First-principles data

crystal  symmetry  system  experiment  theory  remark  result
L12 In3Y  -  -1.5% equibiaxial strain in (001)  -  LDA  -  mean density of states in a window of roughly ±0.2 eV centred on EF 0.436 states/eV per atom; E_strain 5.066 meV atom⁻¹; avg. in-plane stress (+ = tension) -2.280 GPa
wurtzite AlN  P63mc  +3% uniaxial strain along [11-20]  unstrained AlN (P63mc): volume 10.43 Å³/atom (diffraction)  PBE  -  volume 10.8 Å^3/atom
AlCu3Ga2O6  No. 12  -  -  PBEsol  -  calculated bandgap 1.28 eV
NaCl-type HLi  -  -  shear modulus 35.6 GPa (polycrystal, 298 K, 7Li isotope, ultrasound), Young's modulus 79.3 GPa (polycrystal, 298 K, 7Li isotope, Voigt average of single-crystal constants, ultrasound), C11 65.31 GPa (single crystal, 298 K, natural Li isotopes, adiabatic), C12 15 GPa (single crystal, ultrasonic), C44 46.04 GPa (single crystal, 298 K, natural Li isotopes, adiabatic), Poisson's ratio 0.089 (polycrystal, 298 K, 7Li isotope, Voigt average of single-crystal constants, ultrasound)  PBEsol  -  shear modulus (VRH average) 45.10 GPa; VRH Young's modulus 96.67 GPa; elastic tensor component C11 91.75 GPa; elastic tensor component C12 10.57 GPa; elastic tensor component C44 48.38 GPa; VRH Poisson's ratio 0.072
AlB2-type B2V  No. 191  +1.5% uniaxial strain parallel to [11-20]  -  PET-OMAD-S (machine-learned potential)  -  lowest zone-centre optic mode frequency (negative when imaginary) 455.9 cm⁻¹
alpha-GeTe  No. 160  -2% equibiaxial strain in (0001)  unstrained GeTe (R3m): shear modulus 20 GPa (resonant ultrasound spectroscopy at room temperature), Young's modulus 50.9 GPa (resonant ultrasound spectroscopy at room temperature)  PBEsol  -  shear modulus (VRH average) 34.34 GPa; VRH Young's modulus 82.34 GPa; elastic tensor component C11 107.0 GPa; elastic tensor component C12 19.36 GPa; elastic tensor component C13 28.84 GPa; elastic tensor component C33 55.94 GPa
CuAu-type GaInP2  -  -  -  PBEsol  -  speed of sound (shear waves, polycrystal) 2.991 km/s; elastic Debye temperature θD 350.4 K
BGaPSb  No. 156  +3% equibiaxial strain in (0001)  -  MACE-MPA-0+D3(BJ) (machine-learned potential)  -  E_strain 20.52 meV atom⁻¹; avg. in-plane stress (+ = tension) 5.230 GPa
rock-salt BaS  Fm-3m  +2.4% biaxial strain in the (001) plane, other dimensions held  unstrained BaS (Fm-3m): highest zone-centre phonon 150 cm⁻¹ (infrared reflection TO mode)  PBE+D3(BJ)  without LO-TO splitting  highest phonon wavenumber at q = 0 (without LO–TO splitting) 157 cm⁻¹
rock salt SrTe  No. 225  biaxially strained by +2.4% in the (110) plane, cell otherwise fixed  -  PBEsol  doubtful  CBM effective mass 0.35 m₀
BNi  No. 63  pressurized to 6 GPa  BNi (Cmcm) at ambient pressure: volume 8.02 Å³/atom (diffraction)  LDA  -  volume 7.5 Å^3/atom
MgO  Fm-3m  -  volume 9.35 Å³/atom (300 K, diffraction)  r2SCAN+D3(BJ)  -  volume 9.1 Å^3/atom
CdHg3S4  No. 215  -  -  PET-OMAD-S (machine-learned potential)  -  shear modulus (VRH average) 14.79 GPa; VRH Young's modulus 40.95 GPa; highest phonon frequency at q = 0 for the cell used in the calculation 274.5 cm⁻¹; ΔE_mix vs. F-43m HgS and F-43m CdS 2.313 meV atom⁻¹; VRH Poisson's ratio 0.384; longitudinal wave speed cL in a polycrystal 3.365 km/s
GeTaW  No. 156  -  -  PET-MAD-S 1.6 (machine-learned potential)  -  elastic tensor component C44 88.45 GPa; VRH Poisson's ratio 0.323; longitudinal wave speed cL in a polycrystal 4.384 km/s; speed of sound (shear waves, polycrystal) 2.243 km/s; elastic Debye temperature θD 291.1 K
Na4I3Cl  Pm-3m  -  -  PBE  -  E_f -1.45 eV/atom
NWZr  No. 156  in the unit cell of ZrWC  -  PBEsol  -  elastic tensor component C13 151.8 GPa; elastic tensor component C33 354.1 GPa; elastic tensor component C44 89.86 GPa; directionally averaged bare plasma frequency 5.135 eV; intraband plasma energy for polarisation parallel to the basal plane 4.904 eV; c-axis unscreened plasma energy 5.568 eV